formula & symmetry & case & experimental value & functional & remark & result \\
\hline
hexagonal FeI3O9 & P63 & - & ordered moment 4.08 μB (for Fe, 1.6 K, neutron powder diffraction) & r²SCAN & not the ground state & largest local spin magnetic moment μ_spin 4.126 μ_B \\
InSbTe3 & - & sheet, on the lattice of BiSbTe3 & - & PBEsol & - & average nearest-neighbor distance 2.960 Å; thickness excluding van der Waals radii 7.048 Å; mean In-site bond distance (CN = 6) 3.023 Å \\
tetragonal ordered Hf0.5Ti0.5N & P4/mmm & - & - & rev-vdW-DF2 & - & volume per atom 10.6 Å^3/atom \\
rhombohedral NbErC2 & R-3m & - & - & PBEsol & doubtful & cell length c 16.44 Å \\
trigonal SnSi5 & P3m1 & - & - & GFN1-xTB (tight binding) & - & VRH shear modulus G 34.85 GPa; E_VRH 90.70 GPa; elastic tensor component C11 123.9 GPa; elastic tensor component C12 52.75 GPa; elastic tensor component C13 45.14 GPa; elastic tensor component C33 151.9 GPa \\
trigonal GeBi2Sb2Te7 & P-3m1 & +1.5% biaxial strain in the (0001) plane, other dimensions held & - & rev-vdW-DF2 & - & elastic strain energy 3.674 meV per atom; average in-plane stress (σ_xx + σ_yy)/2 (tensile > 0) 1.332 GPa \\
cubic Ag6SbAsO8 & P23 & - & - & MACE-MPA-0 (machine-learned potential) & - & heat of formation -0.72 eV per atom \\
27R-SiC & R3m & -1.2% biaxial strain in the (0001) plane & unstrained SiC (phase not stated): electron mass 0.6 m_e (mean value) & GFN1-xTB (tight binding) & - & CBM effective mass 0.56 m_0 \\